Calculated properties

Compound & Symmetry & Method & Result & experimental value \\
\hline
NbTi$_4$C$_4$ & I4/m & GFN1-xTB (tight binding) & polycrystalline shear modulus in the Voigt-Reuss-Hill approximation 123.2 GPa; VRH Young's modulus 314.3 GPa; second-order elastic constant C$_{11}$ 424.3 GPa; second-order elastic constant C$_{12}$ 138.1 GPa; second-order elastic constant C$_{13}$ 134.2 GPa; second-order elastic constant C$_{33}$ 435.5 GPa & - \\
Y2RuCo3 & R-3m & MACE-MPA-0 (machine-learned potential) & polycrystalline shear modulus in the Voigt-Reuss-Hill approximation 31.81 GPa; VRH Young's modulus 87.18 GPa; second-order elastic constant C$_{11}$ 153.8 GPa; second-order elastic constant C$_{12}$ 90.66 GPa; second-order elastic constant C$_{13}$ 88.42 GPa; second-order elastic constant C$_{33}$ 166.7 GPa & - \\
AlGaInSb$_3$ & Cm & PET-OMAD-S (machine-learned potential) & polycrystalline shear modulus in the Voigt-Reuss-Hill approximation 23.34 GPa; VRH Young's modulus 59.80 GPa; ν$_{VRH}$ 0.281; Vickers hardness (empirical model) 3.524 GPa; polycrystalline longitudinal sound velocity 3.834 km s⁻¹; transverse acoustic velocity v$_T$ in polycrystalline form 2.115 km s⁻¹ & - \\
Bi$_3$RuCo$_5$Mn$_3$ & Imm2 & MACE-MPA-0 (machine-learned potential) & polycrystalline shear modulus in the Voigt-Reuss-Hill approximation 52.35 GPa; VRH Young's modulus 140.9 GPa; ω$_{max}$(Γ) of the simulation cell 209.8 cm-1; mixing enthalpy with respect to Fm-3m MnRu$_2$Bi and Fm-3m MnCo$_2$Bi 13.48 meV/atom; ν$_{VRH}$ 0.346; polycrystalline longitudinal sound velocity 4.484 km s⁻¹ & - \\
Al$_2$In & R-3m & MACE-MPA-0 (machine-learned potential) & polycrystalline shear modulus in the Voigt-Reuss-Hill approximation 5.69 GPa; VRH Young's modulus 16.33 GPa; second-order elastic constant C$_{11}$ 49.17 GPa; second-order elastic constant C$_{12}$ 41.49 GPa; second-order elastic constant C$_{13}$ 38.09 GPa; second-order elastic constant C$_{33}$ 51.37 GPa & - \\
Ge2Bi2Se5 & R3m & rev-vdW-DF2 & polycrystalline shear modulus in the Voigt-Reuss-Hill approximation 12.80 GPa; VRH Young's modulus 34.13 GPa; second-order elastic constant C$_{11}$ 67.04 GPa; second-order elastic constant C$_{12}$ 28.44 GPa; second-order elastic constant C$_{13}$ 20.55 GPa; second-order elastic constant C$_{33}$ 43.45 GPa & - \\
PbNaH & P2$_1$/m & PBEsol & polycrystalline shear modulus in the Voigt-Reuss-Hill approximation 7.96 GPa; VRH Young's modulus 20.63 GPa; ν$_{VRH}$ 0.295; polycrystalline longitudinal sound velocity 2.168 km s⁻¹; transverse acoustic velocity v$_T$ in polycrystalline form 1.168 km s⁻¹; Debye temperature derived from elastic moduli 138.7 K & - \\
YSm$_2$Mg & P4mm & SevenNet-l3i5 (machine-learned potential) & polycrystalline shear modulus in the Voigt-Reuss-Hill approximation 13.83 GPa; VRH Young's modulus 37.46 GPa; second-order elastic constant C$_{11}$ 56.43 GPa; second-order elastic constant C$_{12}$ 30.84 GPa; second-order elastic constant C$_{13}$ 39.87 GPa; second-order elastic constant C$_{33}$ 53.42 GPa & - \\
SrCO3 & Imm2 & PBEsol & polycrystalline shear modulus in the Voigt-Reuss-Hill approximation 16.43 GPa; VRH Young's modulus 45.33 GPa; ν$_{VRH}$ 0.380; polycrystalline longitudinal sound velocity 4.821 km s⁻¹; transverse acoustic velocity v$_T$ in polycrystalline form 2.124 km s⁻¹ & SrCO3 (Pnma): longitudinal speed of sound = 5.3 km/s (isotropic average from Brillouin elastic constants), transverse speed of sound = 2.8 km/s (isotropic average from Brillouin elastic constants); SrCO3 (strontianite (aragonite type), Pnma): shear modulus = 32 GPa (single crystal, 298 K, aggregate from single-crystal stiffnesses, Brillouin spectroscopy) \\
RbNaTeBr6 & P312 & PBEsol & polycrystalline shear modulus in the Voigt-Reuss-Hill approximation 2.86 GPa; VRH Young's modulus 7.72 GPa; second-order elastic constant C$_{11}$ 15.62 GPa; second-order elastic constant C$_{12}$ 9.96 GPa; second-order elastic constant C$_{13}$ 6.87 GPa & - \\
Ga$_2$InAlO$_4$F$_4$ & Amm2 & PBEsol & polycrystalline shear modulus in the Voigt-Reuss-Hill approximation 49.27 GPa; VRH Young's modulus 130.3 GPa; ω$_{max}$(Γ) of the simulation cell 738.7 cm-1; mixing enthalpy with respect to P3m1 AlGa$_3$O$_4$F$_4$ and P3m1 AlIn$_3$O$_4$F$_4$ 26.40 meV/atom; ν$_{VRH}$ 0.322; polycrystalline longitudinal sound velocity 6.243 km s⁻¹ & - \\
Al$_4$P$_2$AsSb & R3m & PET-OMat-S (machine-learned potential) & polycrystalline shear modulus in the Voigt-Reuss-Hill approximation 35.15 GPa; VRH Young's modulus 89.55 GPa; second-order elastic constant C$_{11}$ 115.3 GPa; second-order elastic constant C$_{12}$ 39.12 GPa; second-order elastic constant C$_{13}$ 37.57 GPa; second-order elastic constant C$_{33}$ 135.9 GPa & - \\